First-principles data

We ran HSE06@PBE on ferroelectric NaNO₂ (external pressure of 2.5 GPa) and found that its calculated energy gap is 4.29 eV. As measured, NaNO2 (Imm2) at ambient pressure has an optical gap of 3.14 eV (293.15 K, optical absorption edge). We ran MS2 on AgCuSr₂ (P4/mmm, No. 123) and found that its atomic volume is 27.9 Å³/atom. We ran DFT-r2SCAN on HfNbC (P3m1, No. 156) (at the lattice parameters of NbWC) and found that its resistivity–mean free path product in the basal plane is 7.999 10⁻¹⁶ Ω m² and its ρ_0λ along c is 10.53 10⁻¹⁶ Ω m². When Ba2MgIn3 (Cm) is calculated with DFT-HSE06, the density of electronic states g(E) within roughly 0.2 eV on either side of the Fermi level is 0.415 states/eV per atom. When AuInSb₂ (Pmm2, No. 25) (at the lattice parameters of InGaSb₂) is calculated with PET-OMAD-S (machine-learned potential) (remark: doubtful: the cells may differ in a second way, such as a distortion that only some of them made, so their differences needn't come from the stated change; without LO-TO splitting), the highest optical phonon frequency at Γ is 129 cm^-1. We ran DFT-r2SCAN on ZnNbF6 (P312) (at 10 GPa) and found that its lowest zone-centre optic mode frequency (negative when imaginary) is 102.3 cm^-1. We ran DFT-HSE06 on chalcopyrite GaCuS₂ (under uniaxial strain of -2% in the [110] direction) and found that its lowest zone-centre optic mode frequency (negative when imaginary) is 80.27 cm^-1. When ScCu4In (F-43m) is calculated with DFT-r2SCAN, the formation energy per atom is -0.30 eV per atom. We ran DFT-HSE06 on Ga₆AuLa (P4/mmm, No. 123) and found that its bulk modulus is 81 GPa. When ScTaO4 (C2/m) is calculated with r²SCAN+D3(BJ) (remark: doubtful: it includes the strain energy of another functional's geometry), the formation energy per atom is -3.47 eV per atom. We ran DFT-r2SCAN on Ni₂PdPtSi₂ (P3m1, No. 156) and found that its atomic volume is 13.4 Å³/atom. We ran DFT-r2SCAN on AcSr₂NaTe₂Se₂ (P2/m, No. 10) (+3% strain along the [010] axis, no transverse cell relaxation) (remark: without LO-TO splitting) and found that its highest optical phonon frequency at Γ is 164 cm^-1. We ran DFT-r2SCAN on CdLiSeCl (R3m, No. 160) (remark: doubtful: two programs disagree under PBEsol) and found that its cell length c is 20.00 angstrom. We ran DFT-r2SCAN on V₂ZrC₂ (R-3m, No. 166) (remark: without LO-TO splitting) and found that its highest optical phonon frequency at Γ is 602 cm^-1. We ran PET-OMat-S (machine-learned potential) on L12 PdPt₃ and found that its Hill shear modulus is 41.69 GPa, its Hill Young's modulus E_H is 117.8 GPa, its elastic constant C11 is 251.9 GPa, its elastic constant C12 is 211.1 GPa, its elastic constant C44 is 67.03 GPa and its Poisson's ratio (Hill) is 0.413. When MoPt (Pmma) (-2.4% biaxial strain in the (010) plane) is calculated with AM05, the atomic volume is 14.3 Å³/atom.